First-principles data

| Crystal | Space group | Functional | Remark | Atomic volume [Å^3/atom] | observed |
|---|---|---|---|---|---|
| Pt3C | R-3c, no. 167 | HSE06 hybrid DFT | - | 13.3 | - |
| Ca2RhLiN | P4/mmm, no. 123 | SG4 | - | 19.0 | - |
| CuAgSb | P4/nmm, no. 129 | r2SCAN meta-GGA | - | 18.5 | - |
| CaOF | C2/m | optB88-vdW | - | 13.3 | - |
| Rb3LaI6 | C2/m, no. 12 | DFT (PBEsol) | - | 50.9 | - |
| TiSnTaS6 | P3m1, no. 156 | BEEF-vdW | doubtful: it relaxed to a cell whose proportions differ from the given one's by over 8% | 22.5 | - |
| HfSn4S10 | C2/m, no. 12 | rVV10 | - | 23.5 | - |
| phosphorus trioxide | Fdd2, no. 43 | PET-OMAD-S (machine-learned potential) | - | 17.8 | P2O3 (P21/m): volume 16.60 Å³/atom (diffraction) |